DFT results

In the lab, BN (F-43m) shows a volume of 5.91 Å³/atom (diffraction). We ran PET-MAD-S 1.6 (machine-learned potential) on w-boron nitride in P6$_{3}$mc and found that its volume per atom is 5.9 Å^3/atom.